Calculations on BaCu₃ (R-3m, No. 166) (in the BaPt₃ lattice) with HSEsol yield a density of electronic states g(E) within roughly 0.2 eV on either side of the Fermi level of 0.345 states/eV per atom. Calculations on SrAuZn₂Ga (I4mm, No. 107) with r2SCAN yield a c-axis resistivity–mean free path product of 15.86 10⁻¹⁶ Ω m². Calculations on In₇Sn₂ (P-31m, No. 162) with OFR2 (remark: doubtful) yield a density of electronic states g(E) within roughly 0.2 eV on either side of the Fermi level of 0.451 states/eV per atom. Calculations on MgTiRuIr (F-43m, No. 216) ((111) biaxial strain, ε = +1%) with r2SCAN+rVV10 yield a density of electronic states g(E) within roughly 0.2 eV on either side of the Fermi level of 0.659 states/eV per atom, a mean magnitude of the group velocity on the Fermi surface of 4.666 10⁵ m/s, an energy difference ΔE with respect to the unstrained lattice of 2.983 meV per atom and a mean biaxial stress (tension positive) of 3.325 GPa. Calculations on HfZrMoNi (P4mm, No. 99) with r2SCAN yield a mass per unit volume of 10.22 g/cc, an average nearest-neighbour interatomic distance of 2.811 angstrom, a lattice parameter a of 3.287 angstrom, a length of lattice vector c of 6.383 angstrom and an average Ni-site bond length (8 nearest neighbors) of 2.812 angstrom. Calculations on MgCd₃O₄ (P-43m, No. 215) with B3PW91 yield a calculated lowest direct bandgap of 2.136 eV. Calculations on Mg3NBi (Pm-3m) with DSH yield a calculated bandgap energy of 1.1 eV. With HSE06, we obtain for BaSnHgO₂Cl₂ (Cm, No. 8) (in the SnPbHgO₂Cl₂ lattice) a calculated lowest direct bandgap of 3.508 eV. With MACE-MPA-0 (machine-learned potential), we obtain for SrMg₅Te₆ (C2/m, No. 12) (remark: without LO-TO splitting) a highest Γ-point phonon frequency of 236 cm^-1. With HISS, we obtain for La₂GaSi₂ (P4/mbm, No. 127) (remark: doubtful: the k-mesh, or the interpolation on it, may be too coarse) a density of electronic states g(E) within roughly 0.2 eV on either side of the Fermi level of 0.399 states/eV per atom. Calculations on β-WB (-1.2% [010] uniaxial strain) with PET-OMat-S (machine-learned potential) yield a frequency of the lowest Γ-point optical mode (negative values denote imaginary frequencies) of 152.2 cm^-1. With AM05, we obtain for LiSr₂AgAs₂ (P-6m2, No. 187) a formation enthalpy of -0.9 eV per atom. With PBEsol, we obtain for Ti4Pt4PbSi3 (I-42m) (remark: doubtful) a direction-averaged optical dielectric constant of 19.32, a mean κ_lat (T = 300 K) of 14.54 W m⁻¹ K⁻¹, a phonon thermal conductivity perpendicular to the c-axis at 300 K of 14.98 W m⁻¹ K⁻¹, a κ_L,c(300 K) of 13.66 W m⁻¹ K⁻¹, a directionally averaged lattice thermal conductivity at 300 K without isotope scattering of 14.76 W m⁻¹ K⁻¹ and an isotropically averaged refractive index n(λ → ∞) of 4.396. With PBEsol, we obtain for PdSi₂ (I4/mcm, No. 140) a frequency of the lowest Γ-point optical mode (negative values denote imaginary frequencies) of 75.58 cm^-1. With PBEsol, we obtain for HfTiMoAu (P4mm, No. 99) (remark: without LO-TO splitting) a highest Γ-point phonon frequency of 281 cm^-1. Calculations on ScAgSe₂ (P-42₁m, No. 113) with PBEsol (remark: doubtful) yield a static relative permittivity of 27. Calculations on CaZnGa₆ (P4/mmm, No. 123) with PET-OMat-S (machine-learned potential) yield an elastic tensor component C11 of 45.71 GPa, an elastic tensor component C12 of 46.81 GPa, an elastic tensor component C13 of 36.02 GPa, an elastic tensor component C33 of 67.14 GPa and an elastic tensor component C44 of 8.36 GPa. With DD-r2SCANH, we obtain for BaLaO2Cl (P4mm) a calculated bandgap energy of 5.8 eV. Calculations on Nb₆Pt₃CuNi₂ (C2/m, No. 12) with LDA (remark: doubtful: it includes the strain energy of another functional's geometry) yield a mixing energy relative to Nb₂PtNi and Nb₂PtCu in the P4/mmm structure of -2.604 meV per atom. With mTASK, we obtain for Cd₂SSe (Pmn2₁, No. 31) a calculated bandgap energy of 2.4 eV. With TASK, we obtain for LaAgCdSb2 (P3m1) a calculated lowest direct bandgap of 1.133 eV. Calculations on HfZr₃Ta₄N₄ (I4mm, No. 107) with optB86b-vdW (remark: doubtful: it includes the strain energy of another functional's geometry) yield a mixing energy relative to ZrTaN and HfTaN in the P4/nmm structure of 1.075 meV per atom. Calculations on Hf3AuCu2 (P4/mmm) with r2SCAN yield an atomic volume of 18 Å³ per atom. With HSE03, we obtain for TiV₂Sn (Ama2, No. 40) a density of electronic states g(E) within roughly 0.2 eV on either side of the Fermi level of 1.236 states/eV per atom. When unstrained WSi2 (I4/mmm) is measured, the volume is 13.48 Å³/atom (diffraction). Calculations on hexagonal WSi₂ (+0.5% [1-100] uniaxial strain) with r2SCAN+rVV10+SOC yield an atomic volume of 13 Å³ per atom. With LDA, we obtain for Au₃VTe₄ (P-43m, No. 215) an elastic tensor component C44 of 14.59 GPa, a VRH Poisson's ratio of 0.291, a speed of sound (longitudinal, polycrystalline) of 2.458 km s⁻¹, a shear sound speed (polycrystalline) of 1.335 km s⁻¹ and a Debye temperature from elastic constants of 145.6 K. Calculations on MgZrCo (Cmcm) with PBEsol yield a frequency of the lowest Γ-point optical mode (negative values denote imaginary frequencies) of 93.88 cm^-1. With LDA (VWN), we obtain for SrSnS₂ (P4/mmm, No. 123) (in the CaSnS₂ lattice) a calculated bandgap energy of 0.0 eV. Calculations on Mg₄ZnO₅ (I4/mmm, No. 139) (external pressure of 9 GPa) with HSE06 yield a calculated lowest direct bandgap of 5.941 eV. Calculations on NaLiAu₂F₈ (C2/m, No. 12) ((001) biaxial strain, ε = +3.6%) with GW (G₀W₀@r2SCAN) yield a calculated lowest direct bandgap of 6.789 eV. Calculations on Mg₄TeSe₃ (Pm-3m, No. 221) ((111) biaxial strain, ε = -1%) with PBEsol yield a frequency of the lowest Γ-point optical mode (negative values denote imaginary frequencies) of 50.59 cm^-1. Calculations on Zr₂NbCo₂ (Immm, No. 71) ((001) biaxial strain, ε = +1.2%) with MACE-MPA-0 (machine-learned potential) (remark: without LO-TO splitting) yield a highest Γ-point phonon frequency of 226 cm^-1.